Formula & Space group & Theory & Result & measured \\
\hline
Nd$_{3}$Pt$_{3}$Bi$_{4}$ & I-43d & r²SCAN & G 21 GPa; elastic modulus (E) 58 GPa & - \\
manganese oxyhydroxide (MnO(OH)) & Pna2$_{1}$ & r2SCAN+U+rVV10 & average volume per atom 9 A^3/atom & MnO(OH) (Pnma): volume 8.72 Å³/atom (diffraction) \\
K$_{4}$(CO$_{3}$)(O$_{2}$) & P2$_{1}$/m & PBEsol & density ρ 2.20 g/cc & - \\
α-Hg$_{3}$S$_{2}$Cl$_{2}$ & - & r2SCAN+rVV10 & net magnetic moment μ 0.0 Bohr magnetons per atom & - \\